We ran MS-B86bl on Ni$_7$W (space group P$\bar{6}$m2, No. 187) and found that its mean atomic volume is 11 A^3/atom.
When unstrained GaAs (F-43m) is measured, the volume is 22.59 Å³/atom (diffraction). We ran DFT (PBEsol) on SC16 GaAs (space group Pa-3) (+2% uniaxial strain along [110]) and found that its mean atomic volume is 21 A^3/atom.
We ran r2SCAN meta-GGA on Zn$_4$HgS$_2$Se$_3$ (space group R3m, No. 160) (biaxial ε$_∥$ = -2.4%, (10$\bar{1}$0) plane) and found that its mean atomic volume is 22 A^3/atom.
When Ni$_5$Ta (space group P4/mmm, No. 123) is calculated with r2SCAN meta-GGA, the mean atomic volume is 12 A^3/atom.
When SrCaPt6Al4 (space group P6/mmm) is calculated with r2SCAN meta-GGA, the mean atomic volume is 18 A^3/atom.
We ran DFT (PBEsol) on MnRb$_2$CsO$_4$ (space group I$\bar{4}$, No. 82) and found that its mean atomic volume is 23 A^3/atom.
Measurements on C18H10S2 (P21/c) find a volume of 10.55 Å³/atom (120 K, diffraction). When C$_{18}$H$_{10}$S$_2$ (space group P2$_1$/c, No. 14) is calculated with DFT-LDA, the mean atomic volume is 10 A^3/atom.
When NaSeO$_4$ (space group P$\bar{1}$, No. 2) is calculated with DFT (PBEsol), the mean atomic volume is 14 A^3/atom.